Computed values

ordered Sn₀.₅Si₀.₅O₂ (space group P2), -1.5% uniaxial strain along [010] | GGA-PBEsol (remark: doubtful) | harmonic mean of the directional hole effective masses: 6.177 m0
aluminum oxide Al₂O₃ (space group R3̄), -1.5% biaxial strain in the (0001) plane | GGA-PBE | harmonic mean of the directional hole effective masses: 1.931 m0 | elastic strain energy: 7.500 meV per atom | mean in-plane stress σ∥ (positive = tensile): -8.507 GPa
Y₄N₃F₃ (space group C2) | GGA-PBEsol | harmonic mean of the directional hole effective masses: 2.314 m0
copper chromium oxide CuCrO₂ (space group C2/m), +0.5% biaxial strain in the (001) plane | GGA-PBEsol (remark: doubtful) | harmonic mean of the directional hole effective masses: 2.655 m0
ordered Hf₀.₂₅Zr₀.₇₅Se₂ (space group I4̄2m) | GGA-PBE | harmonic mean of the directional hole effective masses: 0.324 m0
In₄GaP₄As (space group Cm), +1% biaxial strain in the (001) plane | GGA-PBEsol | harmonic mean of the directional hole effective masses: 0.092 m0 | elastic strain energy: 1.471 meV per atom | mean in-plane stress σ∥ (positive = tensile): 0.972 GPa
LiBr (space group P63/mmc) | WC (remark: doubtful) | harmonic mean of the directional hole effective masses: 1.463 m0
GeSi₂O₆ (space group C2), +3% biaxial strain in the (001) plane | GGA-PBE (remark: doubtful) | harmonic mean of the directional hole effective masses: 3.594 m0
ZrSn₃S₆Se₂ (space group Cm) | GGA-PBEsol (remark: doubtful: the gap is so narrow that the bands may be inverted) | harmonic mean of the directional hole effective masses: 0.747 m0
ordered Cd₀.₄Zn₀.₆S (space group R3m), -3% biaxial strain in the (11-20) plane, other dimensions held | mBJ | harmonic mean of the directional hole effective masses: 0.731 m0
scandium rhenium oxide Sc₂ReO₅ (space group P4/n) | GGA-PBE | harmonic mean of the directional hole effective masses: 1.731 m0
potassium silver sulfide K₅AgS₃ (space group P6̄2m), +1.5% biaxial strain in the (0001) plane | GGA-PBE (remark: doubtful) | harmonic mean of the directional hole effective masses: 4.750 m0
scandium chloride ScCl₃, nanosheet | GGA-PBE (remark: doubtful) | harmonic mean of the directional hole effective masses: 1.315 m0
indium gallium aluminum oxide InGa₂AlO₆ (space group Cm), at 12 GPa | PW91 | harmonic mean of the directional hole effective masses: 3.143 m0
scandium gallium aluminum nitride ScGa₃Al₂N₆ (space group Cm) | GGA-PBE (remark: doubtful) | harmonic mean of the directional hole effective masses: 0.684 m0
wurtzite CdS (space group P63mc) | WC | harmonic mean of the directional hole effective masses: 0.311 m0 [experiment: hole mass 0.8 m_e (density-of-states)]
indium aluminum arsenide InAl₂As₃ (space group Cm), on the lattice of InAl2P3 | GGA-PBE | harmonic mean of the directional hole effective masses: 0.280 m0
trigonal LiNbO₃, -3% uniaxial strain along [1-100] | LDA | harmonic mean of the directional hole effective masses: 1.789 m0
copper manganese oxide CuMnO₂ (space group P1̄), +1.2% biaxial strain in the (100) plane | vdW-DF-cx | harmonic mean of the directional hole effective masses: 2.006 m0 | maximum local spin moment: 3.487 Bohr magnetons | elastic strain energy: 2.120 meV per atom | mean in-plane stress σ∥ (positive = tensile): 2.518 GPa [experiment: unstrained CuMnO2 (triclinic, magnetically ordered, P-1): ordered moment 3.05 μB (powder, for Mn, earlier neutron diffraction)]
InGa2Al3P6 (space group Cm), -1.6% uniaxial strain along [001] | GGA-PBEsol | harmonic mean of the directional hole effective masses: 0.278 m0 | elastic strain energy: 1.388 meV per atom | axial stress under uniaxial loading (tensile positive): -1.260 GPa
ordered Hf₀.₅Zr₀.₅O₂ (space group P2₁/m), +1% biaxial strain in the (001) plane | GGA-PBEsol | harmonic mean of the directional hole effective masses: 1.191 m0 | elastic strain energy: 1.769 meV per atom | mean in-plane stress σ∥ (positive = tensile): 2.868 GPa
lithium tantalum niobium oxide Li₂TaNbO₆ (space group R3), at 10 GPa | rev-vdW-DF2 | harmonic mean of the directional hole effective masses: 1.668 m0
Hf₃GeSi₂N₈ (space group Pm) | GGA-PBEsol | harmonic mean of the directional hole effective masses: 1.669 m0
Na3Li3CdBr8 (space group C2/m), -0.75% biaxial strain in the (100) plane | GGA-PBEsol (remark: doubtful) | harmonic mean of the directional hole effective masses: 1.466 m0